Computed values

HgCd5S3Se3 in P3m1 by PBE0 → calculated minimum direct band gap 1.889 eV
K2InH5 in P4/mmm by DFT-HSE06 → calculated minimum direct band gap 2.470 eV
CaB2HfO6 in R-3c, ε_biax = -1.2% in the (0001) plane by TASK → calculated minimum direct band gap 6.653 eV
ordered Mg0.25Zn0.75O in Cmmm, uniaxial [100] strain of -2.4% by HLE17 → calculated minimum direct band gap 2.729 eV; vs measured: Mg0.25Zn0.75O (alloy, P63mc): band gap = 3.83 eV (film, optical absorption)
NaAgF2 in P21/m, uniaxial [100] strain of +1% by evGW@r2SCAN → calculated minimum direct band gap 4.916 eV
MgHg2S3 in P3m1 by AM05 → calculated minimum direct band gap 0.202 eV
K3Mg2F7 in I4/mmm by DFT-HSE06 → calculated minimum direct band gap 9.206 eV
LiLaTe2 in P-3m1 by HSE12 → calculated minimum direct band gap 2.393 eV
SrHfV2O8 in C2/m, uniaxial [001] strain of +1.5% by BLYP+U → calculated minimum direct band gap 3.444 eV
Ca2SiF8 in C2/m, lattice fixed to that of Sr2SiF8 by DD-PBE0 → calculated minimum direct band gap 12.63 eV
GaVO4 (gallium vanadate) in F-43m by r2SCANh → calculated minimum direct band gap 5.134 eV
ordered Mg0.2Zn0.8Se0.2Te0.8 in Imm2 by DFT-PBEsol → calculated minimum direct band gap 1.248 eV
ordered Cd0.5Hg0.25Zn0.25Se in Cm by DFT-PBEsol (remark: doubtful: the gap is so narrow that the bands may be crossed or inverted) → calculated minimum direct band gap 0.128 eV
Ru4GeSi3 in R3, at 2 GPa by BEEF-vdW → calculated minimum direct band gap 0.282 eV
Rb2LiIrBr6 in P-3m1, on the lattice of Cs2LiIrBr6 by DFT-HSE06 → calculated minimum direct band gap 3.120 eV
CsYHgF6 in P312, +2% uniaxial strain along [0001] by HSE12+SOC → calculated minimum direct band gap 5.914 eV
CdGe2SeTe2 in P3m1 by DFT (LDA) (remark: doubtful: the gap is so narrow that the bands may be crossed or inverted) → calculated minimum direct band gap 0.715 eV
ScInAl2N4 in P2/m, at 2 GPa by DFT-PBEsol → calculated minimum direct band gap 1.872 eV
zinc-blende BP in F-43m by DD-RSH-CAM → calculated minimum direct band gap 4.409 eV; vs measured: BP (F-43m): smallest direct gap = 4.25 eV (film, photo- and electroreflectance)
alpha-germanium nitride, ε_biax = +3.6% in the (11-20) plane by DFT-r2SCAN → calculated minimum direct band gap 2.346 eV
monoclinic H2CdO2, ε_biax = +3% in the (001) plane by revPBE0 → calculated minimum direct band gap 4.377 eV
Mg3MoO6 in R3 by AM05 → calculated minimum direct band gap 2.655 eV
Ga3P2As in I-4m2, lattice fixed to that of Al3P2As by DFT-HSE06 → calculated minimum direct band gap 2.166 eV
K3As in P63/mmc, on the lattice of K3P by DFT-HSE06 → calculated minimum direct band gap 0.861 eV
CoAsS (cobalt sulfarsenide) in P213, lattice fixed to that of RhAsS by GLLB-SC → calculated minimum direct band gap 1.465 eV
TiRhAs in F-43m, uniaxial [111] strain of +2% by PBEsol+SOC → calculated minimum direct band gap 1.599 eV
COSe in R3m, lattice fixed to that of COS by HSE06+D3 → calculated minimum direct band gap 5.292 eV
Na2CdSnCl6 in R3 by DFT-HSE06 → calculated minimum direct band gap 4.009 eV, directionally averaged hole effective mass (harmonic mean) 1.528 m_e
ordered Cd0.75Hg0.25Te in R3m by B3PW91 → calculated minimum direct band gap 1.139 eV; vs measured: Cd0.75Hg0.25Te (alloy, F-43m): optical gap = 1.03 eV (film, electrodeposited, annealed at 300 C, optical absorption)
Al6WO12 in R-3, at p = 2 GPa by DSH → calculated minimum direct band gap 5.921 eV
HfZrNiS4 in Cm, ε_biax = +1% in the (001) plane by HLE16 → calculated minimum direct band gap 0.301 eV
BaCu2GeS4 in P3121, ε_biax = -0.8% in the (0001) plane by DFT (LDA) → calculated minimum direct band gap 1.015 eV; vs measured: unstrained BaCu2GeS4 (P3121): band gap = 2.49 eV (UV-vis diffuse reflectance)